{"compound": "Al2CS", "space_group": "I-42d", "method": "PET-OMAD-S (machine-learned potential)", "remark": "without LO-TO splitting", "highest phonon wavenumber at q = 0 (without LO–TO splitting) [1/cm]": 760}
{"compound": "SrNi", "space_group": "P6_3/mmc", "method": "HSE03", "remark": "without LO-TO splitting", "highest phonon wavenumber at q = 0 (without LO–TO splitting) [1/cm]": 237}
{"compound": "LuTaSe4", "space_group": "P2/c", "system": "[010] axis strained uniaxially by -3%", "method": "HSE06", "remark": "without LO-TO splitting", "highest phonon wavenumber at q = 0 (without LO–TO splitting) [1/cm]": 275}
{"compound": "orthorhombic SiS2", "system": "[100] axis strained uniaxially by +1.5%", "method": "PET-MAD-S 1.6+D3(BJ) (machine-learned potential)", "remark": "without LO-TO splitting", "highest phonon wavenumber at q = 0 (without LO–TO splitting) [1/cm]": 627, "observed": "unstrained SiS2 (bulk chain structure of edge-sharing tetrahedra, Ibam): highest zone-centre phonon = 630 cm⁻¹ (Raman)"}